DFT results

Crystal & Space group & lab value & Method & Theoretical E_g^SOC [eV] \\
\hline
AuBa2Si3 & Fddd & - & r2SCAN & 0.00 \\
Au2PdLa6 & P2_1/c & - & r2SCAN & 0.00 \\
BaLaPd4Sn2 & P-6m2 & - & r2SCAN & 0.00 \\
Mg4BiSbN & Cmcm & - & HSE06 & 0.00 \\
NiBiSe & P2_13 & - & HSE06 & 0.00 \\
GaIn5S8 & I-4 & - & HSE06 & 0.00 \\
Y5SiTe4 & I4/m & - & r2SCAN+rVV10 & 0.00 \\
Sr6Sn2NSe & Fm-3m & - & r2SCAN+rVV10 & 0.00 \\
AlAu5Cu & Cmcm & - & r2SCAN & 0.00 \\
Zn2Pt2LaSr & P-3m1 & - & r2SCAN & 0.00 \\
Ti2Pd8Sb & C2/m & - & r2SCAN & 0.00 \\
Zr3Hf2CaN6 & C2/m & - & r2SCAN & 0.00 \\
Pd8P2Te & C2/m & - & HSE06 & 0.00 \\
IrNi2Sb & P4/mmm & - & HSE06 & 0.00 \\
La2Pt2Te & I4/mmm & - & r2SCAN+rVV10 & 0.00 \\
Sn3In12Mg & P4/mmm & - & r2SCAN & 0.00 \\
CaLa2Pt & Cmcm & - & r2SCAN & 0.00 \\
Sc4Hf3ZrN8 & R-3m & - & r2SCAN & 0.00 \\
WTe2 & C2/m & WTe2 (Pmn21): band gap 0.07 eV (nanostructure, 1 layer, micro-focus laser ARPES at 30-40 K) & HSE06 & 0.08 \\
PdPt2Sb2 & R-3m & - & HSE06 & 0.00 \\
SnPd4La2P3 & P-4m2 & - & r2SCAN & 0.00 \\
LuThPd2 & Amm2 & - & r2SCAN & 0.00 \\
Y2CTe & P6_3/mmc & - & r2SCAN & 0.00 \\
Ta4HfB6 & Cmmm & - & r2SCAN & 0.00 \\